Computed values

When Cu2 Hf1 S1 Se2 (001) (C2/m) (film thickness 19.9 Å) is calculated with r2SCAN+D3(BJ), the calculated electronic band gap is 0.84 eV.
When the (100) surface of SiSn (Pmna) (4.2 Å film, hydrogen-capped) is calculated with HSE, the calculated electronic band gap is 2.29 eV.
We ran HSE on Ag1 Rh1 Te4 (P2/m) and found that its calculated electronic band gap is 0.00 eV.
We ran HSE on Na2 O3 Ti1 (001) (C2/c) (film thickness 7.5 Å) and found that its calculated electronic band gap is 4.85 eV.
We ran r²SCAN on the (11-20) surface of YScSe2 (R3m) (3.8 Å film) and found that its calculated electronic band gap is 0.00 eV.
We ran GGA-PBEsol on La3 Rh1 Sn2 Zn3 (P-62m) and found that its calculated electronic band gap is 0.00 eV.
We ran DFT-LDA on the (100) surface of RuFeSi (Cmcm) (7.6 Å film) and found that its calculated electronic band gap is 0.00 eV.
We ran LAK on Bi1 O8 Sb1 Sc2 (Cmmm) and found that its calculated electronic band gap is 1.19 eV.
When the (100) face of Rb2CrCl4 (rubidium tetrachlorochromate(II)) (I4/mmm) (film thickness 5.0 Å) is calculated with HSE12s, the calculated electronic band gap is 3.65 eV.
We ran HSE12 on Bi2 Hg1 Sn2 (P-1) and found that its calculated electronic band gap is 0.00 eV.
When Al2 As2 B1 N1 (Cm) is calculated with HSE, the calculated electronic band gap is 0.66 eV.
When the (010) surface of Nb2CuSi2 (Immm) (12.9 Å film) is calculated with HSE03, the calculated electronic band gap is 0.00 eV.
When the (10-10) surface of MgSc4PtCu2 (R-3m) (6.7 Å film) is calculated with HSE, the calculated electronic band gap is 0.00 eV.
We ran HSE on the (311) surface of L12 CrPt3 (Pm-3m) (7.0 Å film) and found that its calculated electronic band gap is 0.00 eV.
When a nanosheet of Pt1 S6 Sn1 Ti1 (R3) (3-layer stack) is calculated with r2SCAN+rVV10 (remark: doubtful: the cells may differ in a second way, such as a distortion that only some of them made, so their differences needn't come from the stated change), the calculated electronic band gap is 1.05 eV.
We ran N12-SX on Ag1 Cu2 P1 Se4 (100) (I-42m) (film thickness 11.4 Å) and found that its calculated electronic band gap is 1.92 eV.
We ran HSE on AuAg2In (I4/mmm) and found that its calculated electronic band gap is 0.00 eV.
When the (001) face of LaSbO4 (lanthanum orthoantimonate) (C2/c) (film thickness 8.2 Å) is calculated with r²SCAN, the calculated electronic band gap is 2.62 eV.
When Bi2 Hg1 Sn1 (110) (Fm-3m) (film thickness 5.4 Å) is calculated with WC, the calculated electronic band gap is 0.00 eV.
In experiments on InS (Pnnm), the band gap is 1.9 eV (single crystal, 300 K, optical measurements). We ran DD-RSH-CAM on InS (indium monosulfide) (P-1) and found that its calculated electronic band gap is 1.95 eV.
When In1 Zn1 Zr4 (110) (C2/m) (film thickness 14.5 Å) is calculated with r2SCAN+SOC, the calculated electronic band gap is 0.00 eV.
When BaPbF6 (barium hexafluoroplumbate) (R-3) is calculated with r²SCAN, the calculated electronic band gap is 3.88 eV.
When CoO8Cl2 (R-3) is calculated with HSE, the calculated electronic band gap is 4.91 eV.
When Hf1 I2 Se2 (P-1) is calculated with HSE06+D3, the calculated electronic band gap is 2.09 eV.